* trigonal barium disilicide, -1.5% (0001) biaxial strain: DFT (r2SCAN) cell parameter a 3.996 angstrom, length of lattice vector c 5.432 angstrom, ρ_calc 4.279 g/cm^3, mean nearest-neighbour (NN) spacing 2.709 angstrom, minimum first-shell distance around Ba 3.304 angstrom, longest Ba bond length in the first coordination shell 3.304 angstrom [experimental value: BaSi2 (high-pressure form, EuGe2 type, P-3m1): density 4.26 g/cm³; unstrained BaSi2 (P-3m1): a = 4.047, c = 5.33 Å (diffraction)]
* hexagonal lithium peroxide [P6̄2m], +2% uniaxial strain parallel to [11̄00]: DFT (r2SCAN) cell parameter a 5.376 angstrom, length of lattice vector c 3.951 angstrom, ρ_calc 2.341 g/cm^3, mean nearest-neighbour (NN) spacing 1.769 angstrom, minimum first-shell distance around Li 1.979 angstrom, longest Li bond length in the first coordination shell 2.121 angstrom [experimental value: unstrained LiO (P63/mmc): density 2.31 g/cm³]